Computed values

crystal  space group  case  method  remark  result  observed
Lu3Ni4Ir2B3  #5  -  r2SCAN  -  magnetic moment 0.00 Bohr magnetons per atom  -
matlockite-type BiOBr  -  -  an optimally tuned hybrid (PBE-based)  -  tuned fraction of short-range exact exchange 34.8 %; spread of the WF selected for tuning 2.38 Å²  -
NaCaBiSe3  #8  -  HSE06  -  computed VBM–CBM gap 1.79 eV  -
PaO2(IO3)  #33  -  r2SCAN  -  density ρ 6.18 g/cm3; energy above the lowest-energy combination of other phases 10 meV/atom; E_coh per atom 5.15 eV atom⁻¹  -
Zn6SiO8  P-42m  -  HSE06  -  V/N 12.1 Å^3/atom  -
Hf3RuB4  #47  -  r2SCAN  -  magnetic moment 0.00 Bohr magnetons per atom  -
LaNi5H6  #156  -  r2SCAN  -  density ρ 7.04 g/cm3; energy above the lowest-energy combination of other phases 110 meV/atom; E_coh per atom 3.67 eV atom⁻¹; total density of states (TDOS) at EF 0.37 per eV per atom  LaNi5H6 (phase not stated): density = 6.43 g/cm³
tetragonal KN3  -  -  r2SCAN  without LO-TO splitting  highest phonon wavenumber at q = 0 (without LO–TO splitting) 2109 cm⁻¹  highest zone-centre phonon = 2002 cm⁻¹ (infrared)
Li2ZnSiTe4  #121  wavelength: 10600  at 10600 nm, r2SCAN carried to HSE06's gap by Miller's rule  -  largest effective NLO coefficient among phase-matching directions at 10600 nm 19.88 pm/V; nonlinear optical figure of merit d²/n³ for phase matching at 10600 nm 27.582 pm²/V²; d_powder(10600 nm) 16.86 pm/V; d_max at 10600 nm for E(2ω) ∥ E(ω) 23.04 pm/V  -
HfOsAs  #189  -  r2SCAN  -  magnetic moment 0.00 Bohr magnetons per atom  -
scheelite-type AgReO4  -  -  r2SCAN+rVV10  -  V/N 13.5 Å^3/atom  volume = 14.18 Å³/atom (297 K, diffraction)
Sr2N  #166  -  r2SCAN, from the optical spectrum  -  ωp,intra 2.62 eV  -